DFT results

## tetragonal Co5 Nb1 Ti4 in P4/mmm, at 12 GPa
DFT (PBEsol) results
remark: doubtful
magnetic moment: 0.2 μB per atom

## monoclinic Cr2 O5 Sr1 in P21/m, on the lattice of SrV2O5
DFT (PBEsol) results
magnetic moment: 0.1 μB per atom

## Sn4Pb4SeSTe6 in P-1
PET-MAD-S 1.6 (machine-learned potential) results
bulk modulus: 41 GPa

## Co3Ni2Cu in P3m1
BLYP results
magnetic moment: 1.0 μB per atom

## 1T-PtSe2 in P-3m1, +2.25% biaxial strain in the (0001) plane
DFT-LDA results
density of states within about 0.2 eV of the Fermi level: 0.277 states/eV per atom
mean Fermi velocity: 4.967 10⁵ m/s
energy relative to the unstrained cell: 12.29 meV/atom
mean in-plane stress, positive in tension: 4.601 GPa

## orthorhombic N2 Sc4 Te3 in Pnma, -3% uniaxial strain along [100]
hybrid DFT (HSE06) results
calculated band gap: 1.8 eV

## orthorhombic Co3 Ta1 in Pmmn
EAM (force field) results
volume: 12 Å³ per atom
experiment: Co3 Ta1 (Pm-3m): volume = 12.36 Å³/atom (diffraction)

## tetragonal Co1 Fe6 Ni1 Pt2 in P4mm
DFT (r2SCAN) results
magnetic moment: 2.1 μB per atom

## GaAlPAs in Pmm2, +1.5% biaxial strain in the (100) plane
GLLB-SC results
calculated band gap: 1.9 eV

## ZnCuSi2O6 in R3
rMS-RPBEl results
magnetic moment: 0.1 μB per atom

## BaSrPBr in R3m
N12 results
bulk modulus: 30 GPa

## LaSiNbO6 in P-31c
hybrid DFT (HSE06) results
density: 5.247 g/cm³
mean distance to the nearest neighbour: 1.888 Å
lattice constant a: 5.025 Å
lattice constant c: 10.30 Å
mean distance from the Si site to its 6 nearest neighbours: 1.795 Å

## MnZrO3 in R3c, -0.75% biaxial strain in the (0001) plane
DFT (r2SCAN) results
strain normal to the (0001) plane: 0.823 %

## tetragonal Ag1 Cr1 Hf2 in P4/mmm
revTPSS results
density of states within about 0.2 eV of the Fermi level: 0.908 states/eV per atom
mean Fermi velocity: 3.210 10⁵ m/s

## monoclinic manganous carbonate in P2/c, spins parallel
hybrid DFT (HSE06) results
magnetic moment: 1.0 μB per atom

## LaNi2B2C in I4/mmm
DFT (PBEsol) results
density: 7.053 g/cm³
mean distance to the nearest neighbour: 1.886 Å
lattice constant a: 3.747 Å
lattice constant c: 9.721 Å
mean distance from the La site to its 4 nearest neighbours: 2.650 Å
experiment: a = 3.801 Å (298 K)

## trigonal Al3 F4 S4 Sc1 in P3m1, on the lattice of Al3GaS4F4
HSE06+D3 results
remark: doubtful: two programs disagree under rVV10
mean distance from the Sc site to its first shell of neighbours: 1.820 Å

## Ti2Ni6B in Fm-3m
WC results
formation energy: -0.4 eV per atom

## orthorhombic O8 Ta3 in Pmma, -1.5% uniaxial strain along [010]
hybrid DFT (HSE06) results
density of states within about 0.4 eV of the Fermi level: 0.290 states/eV per atom
energy relative to the unstrained cell: 5.087 meV/atom
uniaxial stress, positive in tension: -8.096 GPa

## hexagonal Mg7 Zn1 in P-6m2, -1% uniaxial strain along [1-100]
HSE12s results
remark: doubtful
density of states within about 0.2 eV of the Fermi level: 0.316 states/eV per atom

## Cs4IrS4 in C2/m, +1.5% uniaxial strain along [100]
DFT (r2SCAN) results
remark: not the ground state
magnetic moment: 0.3 μB per atom

## cubic tungsten(VI) sulfide in Pm-3m, +1% uniaxial strain along [111], other dimensions held
hybrid DFT (HSE06) results
calculated band gap: 0.0 eV

## hexagonal Cd1 Hg1 Te2 in P63mc, on the lattice of HgZnTe2
PBE0 results
calculated band gap: 1.5 eV

## orthorhombic Al2 Ga2 Mg1 O8 Zn1 in Imm2, -1.5% biaxial strain in the (001) plane
SevenNet-l3i5 (machine-learned potential) results
volume: 10 Å³ per atom

## rhombohedral Ag1 Br3 in R-3m
DFT (r2SCAN) results
elastic constant C11: 25.67 GPa
elastic constant C12: 16.57 GPa
elastic constant C13: 29.16 GPa
elastic constant C33: 101.7 GPa
elastic constant C44: -3.32 GPa

## GaBP2 in P-4m2
optB88-vdW results
volume: 16 Å³ per atom

## tetragonal Al4 Co3 Rh1 in P4/mmm, +0.75% uniaxial strain along [001]
SOGGA results
volume: 12 Å³ per atom

## trigonal lead metaantimonate in P-31m
hybrid DFT (HSE06) results
calculated smallest direct gap: 3.755 eV
hole mass (harmonic mean over directions): 0.627 m_e

## monoclinic Nd1 O1 Si1 in C2/m
HISS results
remark: not the ground state
largest spin moment on one atom: 2.865 μB

## tetragonal Pt5 W1 in P4/mmm, at 8 GPa
DFT (PBEsol) results
volume: 15 Å³ per atom

## C20H8F2Mn2O8S2 in P-1
hybrid DFT (HSE06) results
calculated smallest direct gap: 3.254 eV

## FeSCl7 in P1
DFT-LDA results
hole mass (harmonic mean over directions): 2.879 m_e
largest spin moment on one atom: 3.601 μB